First-principles data

Crystal & Space group & Case & Method & V/N [Å³ per atom] & lab value \\
\hline
Ag & Fm3̄m, No. 225 & at a pressure of 10 GPa & EAM (force field) & 15.8 & Ag (Fm-3m) at ambient pressure: volume 17.06 Å³/atom (diffraction) \\
antifluorite Li₂Se & Fm3̄m, No. 225 & - & revPBE & 18.8 & volume 18.05 Å³/atom (diffraction) \\
Sr₄Cl₇F & P4̄3m, No. 215 & - & vdW-DF-C09 & 26.4 & - \\
cubic ScF₃ & - & - & MACE-MPA-0 (machine-learned potential) & 16.9 & volume 16.15 Å³/atom (300 K, diffraction) \\
half-Heusler YNiBi & - & - & WC & 21.8 & - \\
O3-LiCoO₂ & - & ε_biax = -3% in the (101̄0) plane & PET-OMAD-S+D3(BJ) (machine-learned potential) & 7.3 & unstrained LiCoO2 (R-3m): volume 8.06 Å³/atom (diffraction) \\
HfSiC₂ & R3m, No. 160 & -2% [0001] uniaxial strain & DFT-PBEsol & 12.9 & - \\
RuO2 & P42/mnm & -1.5% biaxial strain in the (001) plane & DFT-PBE & 10.5 & unstrained RuO2 (P42/mnm): volume 10.45 Å³/atom (diffraction) \\
vacancy-ordered double perovskite Cs₂HfI₆ & - & - & DFT-PBE & 48.0 & volume 43.46 Å³/atom (diffraction) \\
L12 TiPd₃ & Pm3̄m, No. 221 & - & DFT-PBEsol & 14.5 & volume 13.94 Å³/atom (diffraction) \\
Hf₂MoNbN₄ & I4̄m2, No. 119 & - & DFT-PBEsol & 10.8 & - \\
ordered Cd₀.₂₅Zn₀.₇₅O & P4̄3m, No. 215 & - & SevenNet-l3i5 (machine-learned potential) & 13.5 & - \\